First-principles data

O35 S1 Ta12 Y4 [No. 8]; r2SCANh; mean atomic volume: 12.5 A^3/atom
Nb6 O1(012) surface [No. 70]; PBEsol; E_vac − E_F: 3.99 eV
Li2 Mg1 Sb2 Zn1 [No. 115]; r2SCAN+rVV10; calculated smallest direct gap: 1.27 eV
Bi1 In2 P1(101) surface [No. 122]; r2SCAN+rVV10; γ_surf: 0.68 J m⁻²
Ca1 Ni35 Zn44(001) surface [No. 2]; r2SCAN; r²SCAN ΔE_ads(O): -0.83 eV; r²SCAN ΔE_ads(C): 2.68 eV; r2SCAN-calculated ΔΔE_ads(C − O): 3.50 eV
Nb6 O13 [No. 12]; r2SCAN; density: 4.90 g/cc; decomposition energy (negative if stable): 32 meV atom⁻¹; E_coh per atom: 6.77 eV per atom; density of states at the Fermi level: 0.35 per eV per atom
Ti3MoN4 [I-43m]; r2SCAN; bulk modulus: 298 GPa
H4 N7 O1 Re3 W1 [No. 6]; r2SCAN; mean atomic volume: 9.1 A^3/atom
Tb2FeSi2 [C2/m], compare: elements; LDA (remark: 4f levels left out); V_LDA: 17.92 A^3/atom; LDA formation energy: -0.754 eV per atom [lab value: volume = 19.24 Å³/atom (diffraction)]
Cl31 K1 Re8 Se8 Te8 [No. 1]; DD-r2SCANH with spin-orbit coupling; difference between the lowest direct and fundamental band gaps (E_dir − E_g) in DD-r2SCANH: 0.00 eV
Br12 Cr1 Zr6 [No. 148]; r2SCAN; shear modulus μ: 13 GPa; modulus of elasticity: 32 GPa
Ru3Pt [P-6m2]; r2SCAN; calculated band-gap energy: 0.00 eV
Sb4 Se5 Te1 [No. 14]; HSE06; calculated band-gap energy: 1.16 eV
Bi1 Ir2 O6 [No. 162]; r2SCAN; elongation of the equilibrium crystal shape: 1; flatness of the Wulff polyhedron: 1.8; weighted surface energy of the Wulff shape: 0.90 J m⁻²; formation energy of a 5 nm nanoparticle: -0.846 eV per atom; degree of sphericity of the equilibrium crystal habit: 0.88
Ge2 Ir1 Rh1 [No. 31]; r2SCAN; mean atomic volume: 15.4 A^3/atom
Ca3 Se4 Sr1 [No. 221]; an optimally tuned hybrid with spin-orbit coupling; calculated band-gap energy: 3.68 eV
Cs1 N36 Nb5 Si18 W4 [No. 38]; r2SCAN; E_f: -1.15 eV per atom
As1 Pd3 S3 Se2(100) surface [No. 19]; r2SCAN (remark: on (100), with the saddle 0.56 eV below the gas); dissociative adsorption barrier of gas-phase H₂S (r2SCAN): 0.00 eV
S35 Si18 [No. 1]; r2SCAN+rVV10; density: 2.34 g/cc; decomposition energy (negative if stable): 47 meV atom⁻¹; E_coh per atom: 4.37 eV per atom
Cu3 Sn1 Tl2 [No. 191]; r2SCAN; net magnetization: 0.00 μ_B/atom
Be2 Mn1 P2 [No. 164]; r2SCANh; highest magnetic moment on any atom: 4.36 Bohr magnetons; magnetization: 0.00 T; energy change from FM to the most stable non-FM ordering: -38 meV per magnetic atom
Ni1 Si1 Te1 [No. 198]; r2SCAN+rVV10; bulk modulus: 111 GPa
Li1 Mg1 N1(110) surface [No. 216]; r2SCAN; molecular H₂ adsorption energy (DFT, r2SCAN): -0.09 eV
O3 Sc1 Ti1(100) surface [No. 62]; r2SCAN; γ_surf: 1.39 J m⁻²